Computed values

With HSE12+SOC, we obtain for PtSi2 (space group Fm-3m, no. 225) a computed E_gap of 0.00 eV.
With r²SCAN, we obtain for NbPt2 (space group Immm) (+0.8% biaxial strain in the (001) plane) a computed E_gap of 0.00 eV.
With HSE06, we obtain for Ba3Hf2TiO9 (space group P-3m1) a computed E_gap of 4.25 eV.
Calculations on B2PSb (space group R3m, no. 160) (under biaxial strain of +1.5% in the (0001) plane) with WC+SOC yield a computed E_gap of 0.35 eV.
Calculations on ThOsH6 (space group R-3m, no. 166) (biaxially strained by +3% in the (10-10) plane, cell otherwise fixed) with HSE12 yield a computed E_gap of 3.53 eV.
Calculations on Ti3As4 (space group Pnma, no. 62) with PBEsol yield a computed E_gap of 0.00 eV.
With HSE06, we obtain for MgAl2Te4 (space group P-42m, no. 111) (using the MgGa2Te4 cell parameters) a computed E_gap of 2.30 eV.
Calculations on CsH2PO3S (space group Cm, no. 8) with HSE06 yield a computed E_gap of 5.85 eV.
Calculations on NiAu7 (space group Fm-3m, no. 225) with r²SCAN yield a computed E_gap of 0.00 eV.
Calculations on RbInF2Cl2 (space group P4/mmm, no. 123) (using the CsInF2Cl2 cell parameters) with HSE06 yield a computed E_gap of 4.80 eV.
Calculations on Mg2ZrS3O (space group Cm, no. 8) with HSE06 yield a computed E_gap of 3.07 eV.
Calculations on Sc2GaAl2N5 (space group R-3m, no. 166) with LDA yield a computed E_gap of 0.54 eV.
Calculations on Ni2Al (space group Cmc2_1, no. 36) (10 GPa) with HSE06 yield a computed E_gap of 0.00 eV.
Calculations on SnSi6C (space group P3m1, no. 156) (15 GPa) with LDA yield a computed E_gap of 0.00 eV.
With r2SCAN50, we obtain for Cu2Se (space group P43212) (on the lattice of Cu2S) a computed E_gap of 3.26 eV. When unstrained Cu2Se (phase not stated) is measured, the band gap is 1.4 eV (300 K, indirect).
Calculations on HfSn3O8 (space group P-4m2, no. 115) (ε_[001] = -0.5%, uniaxial) with HSE06 yield a computed E_gap of 4.01 eV.
With r²SCAN, we obtain for Cd4SeO3 (space group P-43m) a computed E_gap of 0.00 eV.
With HSE12s+SOC, we obtain for Ni2ZrGe2 (space group I4/mmm, no. 139) a computed E_gap of 0.00 eV.
With HSE06, we obtain for CaTe (space group P6_3/mmc, no. 194) a computed E_gap of 2.46 eV. When CaTe (Fm-3m) is measured, the optical gap is 4.1 eV.
Calculations on InGa2BP4 (space group R3m, no. 160) with PBEsol (remark: doubtful: the gap is so narrow that the bands may be crossed or inverted) yield a computed E_gap of 0.08 eV.
With HSE06, we obtain for Sc4Au3In (space group R-3m, no. 166) (under biaxial strain of -2% in the (10-10) plane) a computed E_gap of 0.00 eV.
Calculations on Cs2K2OIBr (space group I4mm, no. 107) (using the Cs2Rb2OIBr cell parameters) with evGW0@PBEsol yield a computed E_gap of 3.07 eV.
Calculations on In4GaP4As (space group I-4m2) with DSH yield a computed E_gap of 1.31 eV.
Calculations on HfFe5 (space group P2/m, no. 10) with HSE06 yield a computed E_gap of 0.00 eV.
With HSE06, we obtain for ordered Cd0.5Zn0.5S (space group P3m1, no. 156) a computed E_gap of 2.32 eV.
Calculations on Ti3MoIr2 (space group Cmmm, no. 65) (under biaxial strain of -0.5% in the (001) plane) with HSE06 yield a computed E_gap of 0.00 eV.
With DD-r2SCANH, we obtain for tetragonal scheelite BiVO4 (under biaxial strain of -1% in the (001) plane) a computed E_gap of 3.52 eV.
With PBEsol, we obtain for 6H-ZnS (space group P63mc) a computed E_gap of 2.11 eV. Experimentally, ZnS (P63mc) has a band gap of 3.84 eV (6H).
Calculations on Hf2Co (space group I4/mcm, no. 140) with SCAN+rVV10 yield a computed E_gap of 0.00 eV. Experiment gives Hf2Co (E9_3, Fd-3m) a band gap of 0 eV (a metal, no gap).
With vdW-DF-C09, we obtain for ordered Al0.5Sc0.5N (space group P-4m2, no. 115) a computed E_gap of 2.05 eV.
Calculations on RbSrCO3F (space group P-6m2, no. 187) with LDA yield a computed E_gap of 4.10 eV.
Calculations on Cs2PtF4Cl2 (space group I4/mmm, no. 139) (ε_[001] = +1%, uniaxial) with HSE06 yield a computed E_gap of 3.61 eV.